formula; space group; system; theory; remark; result; expt.
α-quartz germanium dioxide; P3121; H substitutional on O, 1 in 18; PBE0@PBE; -; "computed widest gap near the Fermi level 2.915 eV; computed gap between filled and empty levels 2.058 eV; net spin moment of the cell 1 μB; largest spin moment on one atom 0.163 μB"; undoped GeO2 (hexagonal, quartz type, P3121): band gap = 6.6 eV
alpha-Ga4GeO8; C2/m; neutral O self-interstitial, 26-atom cell; PBEsol+D3(BJ); -; "computed widest gap near the Fermi level 1.343 eV; computed gap between filled and empty levels 1.343 eV"; -
V2MoO8; -; two-dimensional structure; PBE; -; "computed widest gap near the Fermi level 1.254 eV; computed gap between filled and empty levels 1.254 eV"; -
HfZrSi2O8; I-4; N substitutional on O (site 1 of 2), 1 in 16; HSE06@PBE; -; "computed widest gap near the Fermi level 3.005 eV; computed gap between filled and empty levels 2.745 eV; net spin moment of the cell 1 μB; largest spin moment on one atom 0.269 μB"; -
InGaAl2N4; P-42m; Zn substitutional on Al, 25% Zn; LDA; doubtful: the moment doesn't fit the electron count, so bands are partly filled on this k-mesh; "computed widest gap near the Fermi level 1.144 eV; computed gap between filled and empty levels 0.000 eV"; -
B2NP; R3m; neutral B vacancy (next to 1 N), 28-atom cell; GFN1-xTB (tight binding); doubtful; computed widest gap near the Fermi level 0.641 eV; -
VSeO4; P21/c; -; r2SCAN; -; "computed widest gap near the Fermi level 1.274 eV; computed gap between filled and empty levels 1.274 eV"; -
Hf3ZrO8; I-42m; neutral O vacancy (10-fold site), 24-atom cell; mBJ; -; "computed widest gap near the Fermi level 2.847 eV; computed gap between filled and empty levels 2.093 eV"; -
HfSnSSe3; P3m1; neutral O interstitial, 24-atom cell; HSE06; -; "computed widest gap near the Fermi level 0.674 eV; computed gap between filled and empty levels 0.674 eV"; -
HfZr2TiO8; I-4; -; LDA; -; "computed widest gap near the Fermi level 3.336 eV; computed gap between filled and empty levels 3.336 eV"; -
stannite Cu2CdSnSe4; I-42m; -; PBEsol; -; "computed widest gap near the Fermi level 0.436 eV; computed gap between filled and empty levels 0.000 eV"; band gap = 0.96 eV (tetragonal)
BaZnOS; Cmcm; In substituting for Zn, 25% In; PBEsol; -; "computed widest gap near the Fermi level 1.440 eV; computed gap between filled and empty levels 0.000 eV"; undoped BaZnOS (Cmcm): band gap = 3.9 eV (powder, diffuse reflectance)
ordered Sc0.75In0.25N; P2/c; Al substitutional on In, 1 in 4; r2SCAN; -; "computed widest gap near the Fermi level 1.301 eV; computed gap between filled and empty levels 1.301 eV"; -
MgS; P3m1; -; MS2; -; "computed widest gap near the Fermi level 4.135 eV; computed gap between filled and empty levels 4.135 eV"; -
ordered Zr0.5Ti0.5O2; C2/m; -; PBE; -; "computed widest gap near the Fermi level 2.707 eV; computed gap between filled and empty levels 2.707 eV"; Zr0.5Ti0.5O2 (alloy, Pbcn): band gap = 3.65 eV (diffuse reflectance at room temperature)
ordered Sn0.5Si0.5O2; Cmmm; N substitutional on O (4-fold site), 12.5% N; PBE0@PBE; -; "computed widest gap near the Fermi level 3.571 eV; computed gap between filled and empty levels 3.571 eV; net spin moment of the cell 1 μB; largest spin moment on one atom 0.316 μB"; -
Pb2HfTiO6; Pmm2; Nb substitutional on Ti, 1 in 4; r²SCAN+rVV10; -; "computed widest gap near the Fermi level 2.597 eV; computed gap between filled and empty levels 0.000 eV"; -
ordered MgTe0.25Se0.75; P-43m; neutral Mg self-interstitial, 32-atom cell; PW91; -; "computed widest gap near the Fermi level 1.374 eV; computed gap between filled and empty levels 0.809 eV"; -
BaSi6N8; Imm2; S substituting for N (site 3 of 3), 1 in 16; AM05; -; "computed widest gap near the Fermi level 2.856 eV; computed gap between filled and empty levels 0.000 eV"; -
β-silicon nitride; -; -; HSE06@PBE; -; "computed widest gap near the Fermi level 5.882 eV; computed gap between filled and empty levels 5.882 eV"; Si3N4 (amorphous): band gap = 5.0 eV (stoichiometric)
HfZrGe2O8; I-4; neutral Ge vacancy (site 1 of 2), 24-atom cell; r2SCAN; -; "computed widest gap near the Fermi level 3.153 eV; computed gap between filled and empty levels 1.191 eV"; -
Ge2Si; P3m1; -; r2SCAN; -; "computed widest gap near the Fermi level 0.736 eV; computed gap between filled and empty levels 0.736 eV"; -
ordered GaTe0.125Se0.875; P3m1; neutral Ga vacancy (site 2 of 8), 48-atom cell; r²SCAN+D3(BJ); -; "computed widest gap near the Fermi level 0.372 eV; computed gap between filled and empty levels 0.000 eV"; -
Al3PAsSb; P3m1; S substitutional on P, 1 in 4; r2SCAN; -; "computed widest gap near the Fermi level 0.268 eV; computed gap between filled and empty levels 0.000 eV"; -
GaAl2N3; P3m1; -; PBE0@PBE; -; "computed widest gap near the Fermi level 4.969 eV; computed gap between filled and empty levels 4.969 eV"; GaAl2N3 (alloy, P63mc): band gap = 4.87 eV (film, optical transmittance and reflectance)
ordered Ge2.5Si0.5N4; I-4; neutral N vacancy (next to 2 Ge and 1 Si), 28-atom cell; r²SCAN+D3(BJ)-ATM; -; "computed widest gap near the Fermi level 0.900 eV; computed gap between filled and empty levels 0.330 eV"; -
Cd5HgS5Se; P3m1; -; PBEsol; -; "computed widest gap near the Fermi level 0.408 eV; computed gap between filled and empty levels 0.408 eV"; -
InAl2P3; P3m1; Pb substitutional on In, under -2.4% of biaxial strain in the (0001) plane ({111} on the underlying cubic axes), 1 in 4; LDA; -; "computed widest gap near the Fermi level 0.309 eV; computed gap between filled and empty levels 0.000 eV"; -
MgCd2Zn3O6; Cm; neutral Cd vacancy (site 1 of 2), 36-atom cell; HSE06+D3(BJ); -; "computed widest gap near the Fermi level 1.191 eV; computed gap between filled and empty levels 0.154 eV; net spin moment of the cell 2 μB; largest spin moment on one atom 0.605 μB"; -
ordered Ge0.875Si0.125; P3m1; -; HSE06; -; "computed widest gap near the Fermi level 0.742 eV; computed gap between filled and empty levels 0.742 eV"; -
ringwoodite (magnesium orthosilicate); -; neutral O vacancy, 56-atom cell; HSE06+D4; -; "computed widest gap near the Fermi level 4.173 eV; computed gap between filled and empty levels 4.173 eV"; undoped Mg2SiO4 (forsterite, Pnma): band gap = 7.8 eV
ordered Mg0.5Cd0.5S; R-3m; -; HSE06; -; "computed widest gap near the Fermi level 2.401 eV; computed gap between filled and empty levels 2.401 eV"; -